Simulation summary

antiperovskite Cr3GaN [Pm-3m], nonmagnetic calculation by r2SCAN => volume 11 Å³ per atom
MnCo2Ga4 intermetallic [R-3m] by r2SCAN => theoretical band gap 0.0 eV
Ti2TaSn intermetallic [Fm-3m] by r2SCAN => bulk modulus 133 GPa
perovskite MnTiO3 by r2SCAN => largest atomic moment 4.09 μB, magnetisation 0.00 T, lead of parallel spins over the best other order -33 meV per magnetic atom; vs expt.: MnTiO3 (R-3): ordered moment = 4.55 μB (powder, for Mn, 4.2 K, neutron diffraction)
rock-salt ThN by r2SCAN => shear modulus 91 GPa, Young's modulus 236 GPa
ordered ZnSe0.8S0.2 [I-4] by G0W0@HSE06 => least direct gap by G0W0 from HSE06 3.15 eV, excess of the least direct gap over the band gap by G0W0 from HSE06 0.00 eV; vs expt.: ZnSe0.8S0.2 (P63mc): band gap = 2.84 eV (nanostructure, UV-vis absorption edge)
cesium sodium antimonide Cs2NaSb [Cmcm] by HSE06 => theoretical band gap 1.0 eV
Sc4Ir3 intermetallic [R-3] by r2SCAN => volume 17 Å³ per atom